DFT results

With r2SCAN+rVV10, we obtain for KCu$_{2}$VSe$_{4}$ (space group Ama2) a static dielectric constant for point-charge screening of 10.8.
Calculations on TiMnAs (space group P-62m) with r2SCAN+rVV10 yield a mean atomic volume of 14.5 Å^3/atom.
Calculations on MoGe2 (space group P6222) with DFT (PBEsol) yield a mean atomic volume of 14.8 Å^3/atom. As measured, MoGe2 (Pnma) has a volume of 15.65 Å³/atom (diffraction).
Calculations on a (100)-oriented surface of cubic perovskite lead hafnate with r2SCAN+rVV10 (remark: from the mean of two faces 1.1 eV apart; a learned potential puts a cut that couldn't be used 0.21 J/m² lower; the crystal distorts in a learned potential) yield a semi-local DFT electron affinity (EA) of 2.68 eV and a semilocal IP of 5.55 eV.